Computed values

| crystal | space group | method | remark | result | measured |
|---|---|---|---|---|---|
| Gd2CF2 | P-3m1, #164 | HSE06 | - | net magnetization 0.00 μ_B/atom | - |
| Li5AgAs2 | P-6m2, #187 | HSE06 | - | calculated E_g (direct) 0.78 eV | - |
| CrO3 | P-1, #2 | r²SCAN+rVV10 | - | energy gain of the FM state over the most stable alternative spin configuration -20 meV per magnetic atom | - |
| FeTiI4 | P-3m1 | r²SCAN+U+rVV10 | - | largest site-resolved magnetic moment 3.64 μB; magnetic polarization J 0.00 T; energy gain of the FM state over the most stable alternative spin configuration -7 meV per magnetic atom | - |
| SrAlF5 | P212121, #19 | DD-r²SCANH with spin-orbit coupling | - | calculated energy band gap 13.61 eV | - |
| Zr3I5Cl | P21/m, #11 | r²SCAN+rVV10 | - | density 5.63 g/cm^3; energy relative to the most stable decomposition products 30 meV atom⁻¹; cohesive energy E_c 4.13 eV atom⁻¹ | - |
| KFeO2 | C2/c, #15 | r²SCAN+U | - | formation enthalpy -1.63 eV atom⁻¹ | KFeO2 (Pbca): formation enthalpy -691 kJ/mol (298 K, thermochemical tables) |
| K4ZrO4 | P-43m, #215 | the learned potential PET-MAD, at its own relaxed structure and not DFT's | - | volume per atom (ML potential) 19.85 Å³ per atom; E_f (MLIP) -2.023 eV atom⁻¹; MLIP-predicted energy above the convex hull of competing phases 305 meV atom⁻¹ | - |
| Zr2SnSb3 | P21/m, #11 | r²SCAN | - | density 7.65 g/cm^3; energy relative to the most stable decomposition products 8 meV atom⁻¹; cohesive energy E_c 4.30 eV atom⁻¹; DOS at E_F 0.30 per eV per atom | - |
| NaCl-type RbBr | - | r²SCAN | - | ion-clamped dielectric constant (r²SCAN) 2.45 | electronic permittivity 2.3 (square of refractive index) |
| BaZnCl4 | I41/a, #88 | r²SCAN+rVV10 | - | formation enthalpy -2.23 eV atom⁻¹ | - |
| ScPtAl | P63/mmc, #194 | r²SCAN | - | average volume per atom 17.1 Å³ per atom | - |
| U2Nb | P6/mmm | r²SCAN | - | shear modulus μ 114.4 GPa; E 274 GPa | - |
| ordered In0.5Al0.5F2 | C2, #5 | PBE | - | formation enthalpy -2.86 eV atom⁻¹ | - |
| MgRu2Sn | Fm-3m, #225 | r²SCAN | the magnetic order is undecided | largest site-resolved magnetic moment 0.27 μB; magnetic polarization J 0.10 T; unsigned degree of spin polarisation at E_F 36 %; energy gain of the FM state over the most stable alternative spin configuration 3 meV per magnetic atom | - |
| TiBeSi | P63/mmc, #194 | r²SCAN | - | density 3.74 g/cm^3; cohesive energy E_c 4.94 eV atom⁻¹; DOS at E_F 0.24 per eV per atom | - |
| ScTaBe2B2 | P-6m2 | r²SCAN | - | density 6.82 g/cm^3; energy relative to the most stable decomposition products 83 meV atom⁻¹; cohesive energy E_c 5.88 eV atom⁻¹; DOS at E_F 0.35 per eV per atom | - |
| La2Bi2Ti3O12 | I4/mmm | r²SCAN | - | formation enthalpy -2.99 eV atom⁻¹ | - |
| Fe3CoBe2 | Fmm2, #42 | r²SCAN | - | formation enthalpy -0.08 eV atom⁻¹ | - |
| LiEu3N2 | P-6m2 | r²SCAN | - | largest site-resolved magnetic moment 6.53 μB; magnetic polarization J 1.80 T; unsigned degree of spin polarisation at E_F 89 %; energy gain of the FM state over the most stable alternative spin configuration 12 meV per magnetic atom | - |
| Cu13Ti5Se16 | Pmm2, #25 | r²SCAN+rVV10 | the magnetic order is undecided | net magnetization 0.03 μ_B/atom | - |
| BaHgSe2 | Pmc21, #26 | r²SCAN+rVV10 | - | average volume per atom 31.0 Å³ per atom | volume 30.76 Å³/atom (153 K, diffraction) |
| MgPuO2(OH)4·2H2O | C2/m, #12 | r²SCAN+rVV10 | - | calculated energy band gap 1.82 eV | - |
| SrGeO2(OH)2 | Fdd2, #43 | r²SCAN+rVV10 | - | net magnetization 0.00 μ_B/atom | - |